Q: What does PBE give for β-FeB (Pnma)?
A: The lattice constant a is 5.413 Å, the lattice constant b is 2.945 Å, the lattice constant c is 3.995 Å, the density is 6.951 g/cm³ and the mean distance to the nearest neighbour is 1.965 Å.
Measurements on it find a = 5.51, b = 2.95, c = 4.06 Å (powder, room-temperature XRD, on the paper's own axes) and a density of 6.73 g/cm³ (orthorhombic).